Computed values

When TaLiO2 (P63/mmc) is calculated with DFT-HSE06, the electron band mass is 1.70 m_e.

When D019 Co3Mo (under biaxial strain of -0.5% in the (0001) plane) is calculated with DFT-PBEsol, the total magnetic moment per atom is 0.19 μB/atom.

We ran rVV10 on C2N4O4Te3 (C2/c) and found that its calculated energy band gap is 0.33 eV.

We ran optB88-vdW on SnU (P4/mmm) and found that its electronic density of states near the Fermi level (within about 0.2 eV) is 2.031 states/eV per atom, its mean Fermi speed is 1.796 10⁵ m/s, its spin polarization near the Fermi level is 50.45 % and its largest local spin magnetic moment μ_spin is 2.065 μB.

We ran r2SCAN+rVV10 on AlMn3B4 (Pmmm) (under biaxial strain of -2% in the (001) plane) (remark: doubtful) and found that its mean atomic volume is 8.6 Å^3/atom.

We ran DFT-HSE06 on ordered Cd0.8Hg0.2Se0.4Te0.6 (R3m) (+3.6% strain along [11-20], no Poisson relaxation) and found that its nearest-neighbor distance averaged over all atoms is 2.758 Å, its shortest center-to-vertex distance in the Cd coordination polyhedron is 2.684 Å and its distance from cadmium to the furthest atom in its first coordination sphere is 2.868 Å.

When WMo2NbSe8 (P3m1) is calculated with PBEsol+SOC, the electronic density of states near the Fermi level (within about 0.4 eV) is 0.256 states/eV per atom.

We ran DFT (LDA) on MgCu2Ga (I-4m2) and found that its mean atomic volume is 13.5 Å^3/atom.

When SiCl2F3I (Cmce) (at 1 GPa) is calculated with optB88-vdW, the calculated energy band gap is 2.13 eV.

When ordered Sn0.2Ge0.4Si0.4 (Imm2) (+3% strain applied along the [100] axis) is calculated with DFT-r2SCAN, the distance from silicon to the furthest atom in its first coordination sphere is 2.588 Å and the average strain perpendicular to the loading direction is -0.628 %.

We ran PET-OMat-S (machine-learned potential) on SrNiRuSn2 (P4/nmm) and found that its mean atomic volume is 22.2 Å^3/atom.

When MnSiN2 (P63/mmc) (constrained to the MnCN2 lattice) is calculated with DFT (LDA) (remark: doubtful), the spin polarization near the Fermi level is -28.47 %.

When AgSn (P4mm) is calculated with PBEsol+D3(BJ) (remark: doubtful), the electronic density of states near the Fermi level (within about 0.2 eV) is 0.327 states/eV per atom.

We ran WC on rock-salt InP (Fm-3m) and found that its mean atomic volume is 20.5 Å^3/atom. In experiments on InP (F-43m), the volume is 25.41 Å³/atom (diffraction).

When Co2NiCu (P21/m) (+1.5% uniaxial strain along [100]) is calculated with PET-OMat-S (machine-learned potential), the total energy per atom referenced to zero strain is 1.613 meV per atom and the longitudinal stress in uniaxial tension (+) or compression (−) is 3.109 GPa.

We ran DFT-PBEsol on Fe5GaSn2 (I4/mmm) (remark: without LO-TO splitting) and found that its highest Γ-point phonon frequency is 293 cm^-1.

When ordered Si0.5Sn0.5 (P4122) is calculated with SG4, the mean atomic volume is 26.5 Å^3/atom.

When FeV3Hf2 (R-3m) is calculated with DFT-PBEsol, the electronic density of states near the Fermi level (within about 0.2 eV) is 0.945 states/eV per atom.

When Al9NiRu2Nb4 (P4mm) is calculated with DFT-r2SCAN, the ΔHf is -0.35 eV atom⁻¹.

When C2Cl4N3P (Cmcm) (at 1.5 GPa) is calculated with r2SCAN+D4, the mh* (harmonic average over directions) is 1.571 m_e.

When Sn2Sc6As (P-62m) is calculated with DFT-PBEsol, the incompressibility is 82 GPa.

When Cd3STe2 (P1) (constrained to the Hg3STe2 lattice) is calculated with DFT-PBEsol (remark: doubtful: the result may have an error that comes from the set-up or the analysis), the average distance from the Cd site to the atoms in its nearest-neighbour shell is 2.736 Å.

We ran DFT-r2SCAN on MnWTi (I4mm) (under biaxial strain of +2% in the (110) plane) and found that its electronic density of states near the Fermi level (within about 0.2 eV) is 0.394 states/eV per atom, its mean Fermi speed is 5.315 10⁵ m/s, its total energy per atom referenced to zero strain is 12.39 meV per atom and its half-trace of the in-plane stress tensor (compression negative) is 6.959 GPa.

We ran DFT-PBEsol on 15R-SiC (R3m) (+1.5% shear strain between [11-20] and [1-100]) and found that its mh* (harmonic average over directions) is 0.706 m_e, its total energy per atom referenced to zero strain is 1.389 meV per atom and its shear stress σs is 2.869 GPa. In experiments on unstrained SiC (6H, P63mc), the hole mass is 1 m_e.

We ran MVS on WYAs3 (P21/m) (under biaxial strain of -1.5% in the (001) plane) and found that its calculated energy band gap is 0.19 eV.

When Fe3ZnS4 (P-43m) is calculated with DFT-PBEsol (remark: not the ground state; doubtful), the incompressibility is 83 GPa.

We ran HSE12s on Au3Ag2MgBa (C2) and found that its electronic density of states near the Fermi level (within about 0.2 eV) is 0.314 states/eV per atom.

When OsO4 (I-42m) is calculated with rSCAN (remark: doubtful), the mh* (harmonic average over directions) is 5.511 m_e.

When Ta5TiGe3 (R3) (under biaxial strain of +0.8% in the (0001) plane) is calculated with HISS, the mean atomic volume is 17.9 Å^3/atom.

We ran DFT-PBEsol on Sn5CdTe6 (C2/m) (under biaxial strain of +3% in the (001) plane) and found that its total energy per atom referenced to zero strain is 9.635 meV per atom and its half-trace of the in-plane stress tensor (compression negative) is 1.681 GPa.

We ran HSE06+D3(BJ) on Ga2S3 (R-3m) (P = 3 GPa) and found that its calculated energy band gap is 0.68 eV. When Ga2S3 (Cc) at ambient pressure is measured, the band gap is 3.2 eV.

When MnP-type MoAs (Pnma) (+2% biaxial strain in the (001) plane) is calculated with optB88-vdW, the electronic density of states near the Fermi level (within about 0.2 eV) is 0.631 states/eV per atom.